DFT results

Calculations on In2Sn(010) surface in C2/m, monoclinic (5.0 Å slab) with PBE (remark: doubtful: it includes the strain energy of another functional's geometry) yield a surface energy of 0.33 J/m2.
Calculations on La2ScInO6 in P2_1/c, monoclinic with r²SCAN (remark: doubtful) yield a mean electron effective mass of 1.39 m_e.
With PBEsol, we obtain for HfTa2C3 in Cmcm, orthorhombic a volume of 11.4 Å³/atom.
Calculations on Ag3Sb in Pmmn (under +1% of biaxial strain in the (010) plane) with PBE yield a lattice constant a of 4.950 Å, a lattice constant b of 5.967 Å and a lattice constant c of 5.440 Å. In the lab, Ag3Sb (Pmmn) shows a = 4.85, b = 5.99, c = 5.24 Å (diffraction, on the paper's own axes).
With PBE, we obtain for Va(O)[0] (site 2 of 5) in CdZn4O5 in Cm, monoclinic (supercell size: 30 atoms) a calculated widest gap near the Fermi level of 0.823 eV and a calculated gap between filled and empty levels of 0.823 eV.
With PBEsol, we obtain for In(111) surface in Im-3m, cubic (18.7 Å slab) (remark: doubtful) a density of states within about 0.2 eV of the Fermi level of 0.373 states/eV per atom.
With r2SCAN+SOC, we obtain for Ga(Si) (site 1 of 2) in WMoSi2C4 in P3m1, trigonal (substitution level 1/8) a density of states within about 0.4 eV of the Fermi level of 0.381 states/eV per atom.
Calculations on AgMg3 in P6_3/mmc, hexagonal with SevenNet-l3i5 (machine-learned potential) yield a volume of 20.4 Å³/atom.